First-principles data

Formula; Space group; Case; Theory; Remark; Highest optical phonon frequency at Γ [cm-1]; measured
HfPtAu2; P4/mmm; -; BEEF-vdW; without LO-TO splitting; 131; -
Co₆Zn₃Si₂Ge; Cmmm, No. 65; ε_biax = -1% in the (001) plane; r²SCAN; without LO-TO splitting; 385; -
Sc₄La₃GaO₁₂; P1̄, No. 2; -; r²SCAN; without LO-TO splitting; 695; -
AuAlS2; P2/c; -; PBEsol; without LO-TO splitting; 442; -
AgNCO; P21/m; +2% biaxial strain in the (001) plane; LDA; without LO-TO splitting; 2270; unstrained AgNCO (P21/m): highest zone-centre phonon = 2152 cm⁻¹ (powder, FT-IR absorption)
Cd₃Pt₄Cu; I4/mmm, No. 139; -; r²SCAN; without LO-TO splitting; 192; -
CsScGeBr6; P312; at 1 GPa; r²SCAN; without LO-TO splitting; 261; -
Nb₃Mo₃PtAl; Pmm2, No. 25; -; PET-OMat-S (machine-learned potential); without LO-TO splitting; 321; -
BaSe₂S; P4̄2₁m, No. 113; uniaxial [100] strain of -3%; PBEsol+D3; without LO-TO splitting; 361; -
Ca₂Cu₃Ga; Cm, No. 8; -; PBEsol; without LO-TO splitting; 219; -
Al₅P₃Bi₂; R3m, No. 160; lattice fixed to that of Al₅P₃Sb₂; PET-OMat-S (machine-learned potential); without LO-TO splitting; 439; -
Al₄N₂PAs; I4̄2m, No. 121; -; HSE06; without LO-TO splitting; 551; -
CaAg₂SeTe; P3m1, No. 156; -; PET-OMAD-S (machine-learned potential); without LO-TO splitting; 180; -
HfPtS₄; P3̄m1, No. 164; +2% equibiaxial strain in (0001), other strain components zero; optB88-vdW; without LO-TO splitting; 321; -
TaNbIr4Al6; I4/mmm; -; PET-OMat-S (machine-learned potential); without LO-TO splitting; 405; -
SrAgAsO4; Cmcm; -; r²SCAN; without LO-TO splitting; 835; -